ZnSiTe₃ (C222, no. 21) was studied in vdW-DF3-opt2, where its average volume per atom equals 30.8 Å³/atom.

cesium platinum phosphide (Cs₂PtP₂) (Cmcm, no. 63) was studied in GGA-PBE, where its average volume per atom equals 33.2 Å³/atom.

Rb2AgRhI6 (Fm-3m) was studied in r2SCAN+rVV10, where its average volume per atom equals 36.0 Å³/atom.

Within HSE06, potassium silver zinc fluoride (KAgZnF₄) (I4mm, no. 107) is found to have an average volume per atom of 14.9 Å³/atom.

Sn₆As₂Te₃ (R-3m, no. 166) was studied in rev-vdW-DF2, where its average volume per atom equals 29.3 Å³/atom.

barium cobalt oxide (Ba₃CoO₅) (I4/mcm, no. 140) was studied in r2SCAN+rVV10, where its average volume per atom equals 16.9 Å³/atom.

Within r2SCAN+U, nickel ruthenium chloride (NiRuCl₆) (P312, no. 149) is found to have an average volume per atom of 24.3 Å³/atom.

In the lab, Rb2SnCl6 (Fm-3m) shows a volume of 28.94 Å³/atom (diffraction). Within r2SCAN+rVV10, rubidium tin chloride (Rb₂SnCl₆) (Fm-3m, no. 225) is found to have an average volume per atom of 27.9 Å³/atom.

In the lab, MgSiP2 (I-42d) shows a volume of 20.65 Å³/atom (diffraction). Within HSE06, chalcopyrite MgSiP₂ is found to have an average volume per atom of 20.8 Å³/atom.

Within r2SCAN+D4, NH₄IO₃ (R3m, no. 160) is found to have an average volume per atom of 10.4 Å³/atom.

Within HSE06+D3, Ti₂Zn intermetallic (R-3m, no. 166) (treated as non-magnetic) is found to have an average volume per atom of 15.6 Å³/atom.

Within r²SCAN, lanthanum manganese oxide (La₄Mn₃O₁₂) (Im-3m, no. 229) is found to have an average volume per atom of 11.8 Å³/atom.

In the lab, ZrP2 (Pnma) shows a volume of 16.69 Å³/atom (diffraction). Within GGA-PBE, zirconium phosphide (ZrP₂) (Pa-3, no. 205) is found to have an average volume per atom of 21.2 Å³/atom.

Within r²SCAN, CuInF6 (P-31c) is found to have an average volume per atom of 12.2 Å³/atom.

Within GGA-PBE, Ba₂SeIBr (P2₁/m, no. 11) is found to have an average volume per atom of 46.9 Å³/atom.

manganese titanium fluoride (MnTiF₆) (Fm-3m, no. 225) was studied in r²SCAN, where its average volume per atom equals 15.5 Å³/atom.

gold chloride (AuCl) (Ibam, no. 72) was studied in r²SCAN, where its average volume per atom equals 26.6 Å³/atom.

manganese aluminum germanide (Mn₅AlGe₂) (Cmcm, no. 63) was studied in r²SCAN, where its average volume per atom equals 14.2 Å³/atom.

In the lab, NiSe2 (Pa-3) shows a volume of 17.67 Å³/atom (diffraction). Within GGA-PBE, pyrite-type NiSe₂ is found to have an average volume per atom of 17.4 Å³/atom.

copper nickel fluoride (CuNiF₄) (P-42₁m, no. 113) was studied in r²SCAN, where its average volume per atom equals 11.1 Å³/atom.

Within r2SCAN+U, Sr4MnO5 (R-3m) is found to have an average volume per atom of 16.7 Å³/atom.

As measured, LaBO3 (Pnma) has a volume of 12.52 Å³/atom (diffraction). Within GGA-PBE, lambda-LaBO₃ is found to have an average volume per atom of 13.0 Å³/atom.

Within r²SCAN, ZrCo₅ intermetallic (F-43m, no. 216) is found to have an average volume per atom of 12.6 Å³/atom.

cesium scandium gallium sulfide (Cs₅Sc₂Ga₃S₁₀) (C2/c, no. 15) was studied in HSE06, where its average volume per atom equals 33.8 Å³/atom.